Calculated properties

According to PBE, Al1 As2 Ga2 P1 (space group P3m1) (+1.2% strain applied along the [0001] axis) has a frequency of the lowest Γ-point optical mode (negative values denote imaginary frequencies) of 61.08 1/cm.
According to PBEsol, Sn3Ge3N8 (space group P-6) (-3% biaxial strain in the (0001) plane) has an a of 8.161 Å, a unit cell dimension c of 3.272 Å, a crystal density of 6.037 g cm⁻³, a mean NN distance of 1.882 Å, a shortest N–X distance (X in the first shell) of 1.815 Å and a maximum first-shell bond length around nitrogen of 2.114 Å.
According to r2SCAN, murdochite-type Ni6MnO8 (remark: not the ground state) has a magnetization M of 1.00 μ_B/atom.
According to PBE, Pd3In3Sn2 (space group R3m) (at 4 GPa) has a relative volume variation of -6.444 %.
According to SevenNet-0 (machine-learned potential), Ge1 Sn1 (space group F-43m) (remark: without LO-TO splitting) has a highest phonon wavenumber at q = 0 (without LO–TO splitting) of 186 1/cm.
According to PBEsol, Hg1 S2 Zn1 (space group Cm) (-1.5% strain applied along the [010] axis) has a mean atomic volume of 22.1 A^3/atom.
According to PBE+U, BaTi2Cr2O9 (space group Pmmn) has a largest single-site spin moment (m_max) of 2.190 Bohr magnetons.
At the PBE level, Mn3 Rh4 Si3 (space group Cmc2_1) shows an E_f of -0.43 eV/atom.
As measured, CdTe (F-43m) has a volume of 34.01 Å³/atom (diffraction). According to PBEsol, rock-salt cadmium(II) telluride (space group Fm-3m) has a mean atomic volume of 27.1 A^3/atom.
At the PBE0@PBE level, O8 Pb1 Si1 Zr2 (space group I-4m2) (+0.8% strain applied along the [001] axis) shows a calculated bandgap energy of 4.53 eV.
At the GFN1-xTB (tight binding) level, C5 Si4 Sn1 (space group I-4m2) (biaxial ε∥ = -1.5%, (100) plane) shows a hole conductivity effective mass (directional harmonic mean) of 0.810 m₀, an E_strained − E_unstrained of 7.485 meV atom⁻¹ and an avg. in-plane stress (+ = tension) of -6.955 GPa.
At the PBE+U level, B1 Ni1 O4 Pb1 (space group Ccc2) shows an a of 8.467 Å, a b lattice parameter of 16.02 Å and a unit cell dimension c of 6.160 Å.
At the PET-OMat-S (machine-learned potential) level, C1 Ge2 Si3 (space group Cm) shows a mean atomic volume of 17.4 A^3/atom.
In the lab, LiAlO2 (α, R-3m) at ambient pressure shows a = 2.8, c = 14.216 Å and a density of 3.41 g/cm³. At the PBE level, alpha-lithium aluminium oxide (space group R-3m) (6 GPa) shows an a of 2.796 Å, a unit cell dimension c of 14.06 Å, a crystal density of 3.450 g cm⁻³, a mean NN distance of 1.955 Å, a shortest Al–X distance (X in the first shell) of 1.913 Å and a maximum first-shell bond length around aluminum of 1.913 Å.
At the PBE level, CoNi3Si2 (space group P-3m1) shows an a of 3.890 Å, a unit cell dimension c of 4.988 Å, a crystal density of 7.395 g cm⁻³ and a mean NN distance of 2.333 Å.
At the PBE level, HfZrSi2O8 (space group Pm) (remark: doubtful) shows a hole conductivity effective mass (directional harmonic mean) of 2.623 m₀.
At the SCAN level, K1 Li1 O6 Ta2 (space group R3) (remark: doubtful: it includes the strain energy of another functional's geometry) shows an E_f of -2.90 eV/atom.
In the lab, Co (Fm-3m) shows a saturation moment per atom of 1.75 μB (fcc). According to optB86b-vdW, Co (cobalt metal) (space group Fm-3m) has a magnetization M of 1.58 μ_B/atom.
According to PBEsol, In1 N5 Sc4 (space group R-3m) (biaxial ε∥ = -3%, (0001) plane) has an a of 3.097 Å, a unit cell dimension c of 39.37 Å, a crystal density of 5.555 g cm⁻³, a mean NN distance of 2.207 Å, a shortest In–X distance (X in the first shell) of 2.267 Å and a maximum first-shell bond length around indium of 2.267 Å.
According to PBE, tetragonal strontium titanium trioxide (space group I4/mcm) (biaxial ε∥ = -3.6%, (001) plane) (remark: doubtful) has a hole conductivity effective mass (directional harmonic mean) of 4.512 m₀.
At the SevenNet-0 (machine-learned potential) level, Mo1 Ta6 (space group C2/m) (+1% strain applied along the [010] axis) shows an E_strained − E_unstrained of 0.443 meV atom⁻¹ and a uniaxial tensile stress (negative in compression) of 0.779 GPa.
At the PBE level, Ba3 Hf1 O9 Zr2 (space group P-3m1) (remark: doubtful) shows a hole conductivity effective mass (directional harmonic mean) of 1.269 m₀.
According to GFN1-xTB (tight binding), As3 In4 P1 (space group Cmm2) (biaxial ε∥ = +1.2%, (100) plane) has a frequency of the lowest Γ-point optical mode (negative values denote imaginary frequencies) of 25.27 1/cm.
According to MACE-MPA-0 (machine-learned potential), Nb1 O8 Ta1 Y2 (space group C2) (+1.5% strain applied along the [001] axis) has an E_strained − E_unstrained of 1.922 meV atom⁻¹ and a uniaxial tensile stress (negative in compression) of 3.181 GPa.
At the r2SCAN level, CdMg2ZnS3Se (space group Cm) (+1.2% biaxial strain in the (001) plane) shows a hole conductivity effective mass (directional harmonic mean) of 0.552 m₀, an E_strained − E_unstrained of 1.132 meV atom⁻¹ and an avg. in-plane stress (+ = tension) of 0.681 GPa.
At the EAM (force field) level, Au1 Co1 Mg1 (space group Amm2) (remark: doubtful: it relaxed to a cell whose proportions differ from the given one's by over 8%) shows a bulk modulus of 122 GPa.
According to GW (G0W0 from LDA), BaMg2Bi2 (space group P-3m1) has a calculated Eg (direct) of 1.216 eV.
According to PBEsol, As2 Ga4 P1 Sb1 (space group I-42m) has a polycrystalline transverse sound velocity of 2.841 km s⁻¹ and a θD from the mean sound velocity of 328.5 K.
According to PBE, Al1 Co1 O3 (space group R-3) has a crystal density of 5.049 g cm⁻³, a mean NN distance of 1.881 Å, an a of 4.838 Å, a unit cell dimension c of 13.04 Å and an average of the 5 shortest interatomic distances from the Co site of 1.930 Å.
According to PBE, rutile vanadium(IV) oxide (+2.4% strain applied along the [001] axis) has a magnetization M of 0.33 μ_B/atom.
At the r2SCAN level, a 2D form of VS2 (vanadium(IV) sulfide) shows a magnetization M of 0.33 μ_B/atom.
At the LDA level, AuCl (aurous chloride) (space group P6_3mc) shows a calculated bandgap energy of 0.00 eV.